Computed values

| compound | space group | functional | result | observed |
|---|---|---|---|---|
| La3Ir | Pnma | r²SCAN | La 5d projected DOS at the Fermi level (states/eV per La atom) 0.96; La 4f projected DOS at the Fermi level (states/eV per La atom) 0.088; Ir 5d projected DOS at the Fermi level (states/eV per Ir atom) 0.22 | - |
| Ni2AlP | P21/c | r²SCAN | ε2^inter(0.5 eV) 43; ε2^inter(0.75 eV) 29; ε2^inter(1 eV) 24; ε2^inter(1.25 eV) 24; ε2^inter(1.5 eV) 22; ε2^inter(2 eV) 20 | - |
| hexagonal ytterbium manganite | P63cm | HSE | calculated Eg (direct) 2.61 eV | optical gap 1.35 eV (powder, absorption edge) |
| C19H19FeN | P21 | r²SCAN+rVV10 | electron effective mass me* along the b direction 7.1 m_e; electron effective mass along a direction 17° from [10−1] 14 m_e; electron effective mass at 35° from the normal to the bc plane 38 m_e | - |